DFT results

Experiment gives CuInO2 (R-3m) a volume of 13.60 Å³/atom (diffraction). Within GGA-PBEsol, delafossite copper indium oxide (space group R-3m) is found to have a volume of 13.7 Å³/atom.
Al3Ag (space group P4/mmm) was studied in GGA-PBEsol, where its volume equals 16.3 Å³/atom.
Measurements on Pd (Fm-3m) at ambient pressure find a volume of 14.75 Å³/atom (diffraction). fcc palladium (at a pressure of 4 GPa) was studied in GGA-PBEsol, where its volume equals 14.3 Å³/atom.
In experiments on HfSi2 (Cmcm), the volume is 16.23 Å³/atom (diffraction). C49 hafnium disilicide (space group Cmcm) was studied in GGA-PBEsol, where its volume equals 15.9 Å³/atom.